formula & space group & system & functional & remark & result & experimental value \\
\hline
Pd5Au7 & C2/m & - & r2SCAN+SOC & doubtful: it includes the strain energy of another functional's geometry & E$_{form}$ -0.09 eV/atom & - \\
CdZn2O3 & Cc & (010) surface, 15.1 Å film & HSE06 & - & electron affinity (EA) 4.41 eV & - \\
K$_4$Si$_2$As$_3$P & Cm & - & PBEsol & - & E$_{form}$ -0.46 eV/atom & - \\
zirconium disulfide & C2/m & V$_{\mathrm{S}}^{×}$ (site 2 of 3), supercell size: 36 atoms & LDA & doubtful & total magnetization of the cell 0.000 Bohr magnetons & - \\
TiCo4Au & F-43m & - & r²SCAN & doubtful & mean atomic volume 12.7 A^3/atom & - \\
UB2 & P6/mmm & La substituting for U, 1 in 12 & r²SCAN & - & DOS within ~0.4 eV of E$_F$ 0.912 states/eV per atom & - \\
CaPdO3 & P6322 & neutral Pd vacancy, 30-atom cell & r²SCAN & - & mean outward NN displacement Δr around the defect 0.128 Å; max. displacement of host atoms 0.168 Å & - \\
AlGaSrS$_4$ & P4/nbm & Hg$_{\mathrm{Al}}$, 1-in-4 replacement & LDA & doubtful: it includes the strain energy of another functional's geometry & substitution energy E$_{sub}$ 4.22 eV & - \\
CoRh$_4$(11$\bar{2}$0) & R$\bar{3}$m & 4.0 Å slab & r2SCAN+rVV10 & - & calculated band gap 0.00 eV & - \\
Ge2SSe & P21/c & sheet, 2 layers & TASK & - & calculated band gap 1.96 eV & bulk Ge2SSe (alloy, Pnma): band gap 1.38 eV (polarised absorption and photoreflectance) \\
UWB4 & Cmmm & - & PBEsol & - & E$_{form}$ -0.51 eV/atom & - \\
Bi$_2$ZnO$_4$(010) & C2/m & 8.5 Å slab & r²SCAN & - & ionization potential (IP) 5.33 eV & - \\